formula & symmetry & case & observed & functional & remark & result \\
\hline
ZnTi2Te4 & C2/m & - & - & GGA-PBEsol & - & bulk modulus 57 GPa \\
Ti3C2Si & P63/mmc & - & - & DFT-LDA & - & density of states within about 0.4 eV of the Fermi level 0.315 states/eV per atom \\
intermetallic Ni$_3$AgCuGa$_3$ & Pmm2 & at 4 gigapascals & - & DFT-LDA & - & density of states within about 0.2 eV of the Fermi level 0.475 states/eV per atom \\
C$_{14}$H$_{10}$Ga$_2$Cl$_4$O$_4$ & P$\bar{1}$ & - & - & r2SCAN+D3(BJ) & without LO-TO splitting & highest zone-center phonon 3206 cm⁻¹ \\
intermetallic Pd$_2$Pt$_6$In & Imm2 & under biaxial strain of +1.5% in the (100) plane & - & HSE & - & density of states within about 0.2 eV of the Fermi level 0.685 states/eV per atom; energy relative to the unstrained cell 2.101 meV/atom; mean in-plane stress, positive in tension 1.602 GPa \\
hexagonal diamond Si & - & - & Si (Fd-3m): volume 20.02 Å³/atom (300 K, diffraction) & DFT-LDA & - & volume 19.7 Å³ per atom \\
Ba$_4$TeSI$_2$ & Cmmm & - & - & GGA-PBEsol & - & volume 38.1 Å³ per atom \\
yttrium platinum silicide (Y$_2$Pt$_5$Si$_2$) & P4/mmm & - & - & r²SCAN & doubtful & density of states within about 0.2 eV of the Fermi level 0.358 states/eV per atom \\
yttrium manganese zirconium sulfide (Y$_2$MnZrS$_6$) & R3 & uud state & - & PBEsol+U & - & largest spin moment on one atom 4.475 μB; energy relative to the parallel start -3.052 meV per Mn atom \\
HfRh & P4/mmm & - & - & r²SCAN & - & density of states within about 0.2 eV of the Fermi level 0.913 states/eV per atom; mean Fermi velocity 5.225 10⁵ m/s \\
zirconium oxide (Zr$_{27}$O$_{49}$) & P3m1 & under biaxial strain of +1.6% in the (11$\bar{2}$0) plane & - & HSE & - & calculated smallest direct gap 0.664 eV \\
magnesium hafnium oxide (Mg$_2$Hf$_7$O$_{16}$) & R$\bar{3}$ & - & - & r²SCAN & - & formation energy -3.68 eV per atom \\
zinc telluride (ZnTe) & F$\bar{4}$3m & applied [110]–[001] shear of +1.2% & unstrained ZnTe (zincblende, F-43m): hole mass 0.6 m_e & r²SCAN & - & hole mass (harmonic mean over directions) 0.226 m_e; energy relative to the unstrained cell 0.431 meV/atom; shear stress 0.403 GPa \\
ScVTa2O8 & P2 & - & - & GGA-PBEsol & - & volume 11.2 Å³ per atom \\
Ru5Ir2Si2Ge2 & P3m1 & - & - & GGA-PBEsol & - & magnetic moment 0.12 μB per atom \\
Cu$_2$SnSiH$_{12}$ & P$\bar{1}$ & - & - & SevenNet-0 (machine-learned potential) & - & shear modulus (Hill average) 25.23 GPa; Young's modulus (Hill average) 63.68 GPa; Poisson's ratio (Hill average) 0.262; longitudinal speed of sound in a polycrystal 4.755 km/s; transverse speed of sound in a polycrystal 2.700 km/s; elastic Debye temperature 436.6 K \\
intermetallic TaMnIr$_2$ & Pmmm & at 6 gigapascals & - & GGA-PBEsol & not the ground state & density of states within about 0.4 eV of the Fermi level 0.820 states/eV per atom; largest spin moment on one atom 1.892 μB \\
Hf4N2O5 & I4cm & - & - & TASK & - & electron effective mass 0.81 electron masses \\
Ga$_3$PAsSb & P3m1 & P3m1 chemical order, 25% hetero-pairs & - & PET-MAD-S 1.6 (machine-learned potential) & - & volume 23.9 Å³ per atom \\
Mg$_2$SnSiN$_4$ & I$\bar{4}$ & ε_[001] = +2%, uniaxial & - & GGA-PBEsol & - & volume 12.3 Å³ per atom \\
HBr & P6$_3$/mmc & - & - & rev-vdW-DF2 & - & energy relative to the Cmc21 structure 402.1 meV/atom \\
intermetallic Mn$_2$Ni$_3$ & R$\bar{3}$m & - & - & MEAM (force field) & - & lowest optical phonon at the zone centre (negative if imaginary) 69.35 cm⁻¹ \\
ruthenium iridium silicide (RuIr$_2$Si$_2$) & P$\bar{3}$m1 & - & - & r²SCAN & - & volume 14.0 Å³ per atom \\
intermetallic Au$_8$AgPb$_2$ & C2/m & - & - & r²SCAN & - & density of states within about 0.4 eV of the Fermi level 0.305 states/eV per atom \\
SnS2 & - & sheet & - & DFT-LDA & without LO-TO splitting & highest zone-center phonon 362 cm⁻¹ \\
ytterbium manganese germanide (YbMn$_2$Ge$_2$) & I4/mmm & under biaxial strain of -0.8% in the (001) plane & - & PET-OMat-S (machine-learned potential) & not the ground state & energy relative to the unstrained cell 1.366 meV/atom; mean in-plane stress, positive in tension -1.692 GPa \\
C4H3BrN2 & P21/c & at 6 GPa & C4H3BrN2 (P21/c): a = 6.137 Å (single crystal, 193 K, single-crystal X-ray diffraction, on the paper's own axes) & r2SCAN+D3(BJ) & - & lattice constant a 5.837 Å; lattice constant b 11.55 Å; lattice constant c 6.220 Å; density 2.743 g/cm³; mean distance to the nearest neighbour 1.238 Å; shortest distance from N to its first shell of neighbours 1.325 Å \\
ZnInPO & Pmc2$_1$ & - & - & HSE & doubtful & calculated band gap 0.44 eV \\
C$_{10}$H$_{14}$O$_4$Pt & P$\bar{1}$ & at 2 gigapascals & - & r2SCAN+D3(BJ) & without LO-TO splitting & highest zone-center phonon 3220 cm⁻¹ \\
tungsten tin selenide (WSn$_3$Se$_8$) & P2/m & - & - & r2SCAN+rVV10 & - & density of states within about 0.4 eV of the Fermi level 0.230 states/eV per atom \\
intermetallic NdAuAl & P$\bar{6}$2m & - & - & v2-sregTM & doubtful & density of states within about 0.2 eV of the Fermi level 1.123 states/eV per atom \\
rubidium cobalt fluoride (Rb$_2$CoF$_4$) & I4/mmm & ε_[110] = -1%, uniaxial & unstrained Rb2CoF4 (K2NiF4 type, I4/mmm): a = 4.135, c = 13.67 Å & r²SCAN & - & lattice constant a 4.115 Å; lattice constant c 13.65 Å; density 4.393 g/cm³; mean distance to the nearest neighbour 2.257 Å; shortest distance from Rb to its first shell of neighbours 2.828 Å; longest distance from Rb to its first shell of neighbours 2.929 Å \\